Simulation summary

Experimentally, SnS0.8Se0.2 (alloy, orthorhombic, Pnma) has a smallest direct gap of 1.2 eV (film, UV-Vis transmission). We ran HSE06@PBE on Sn$_{5}$S$_{4}$Se in C2/m, no. 12 (remark: doubtful: the step to a band edge, which was taken from another method's bands, may not hold here) and found that its calculated bandgap is 0.00 eV.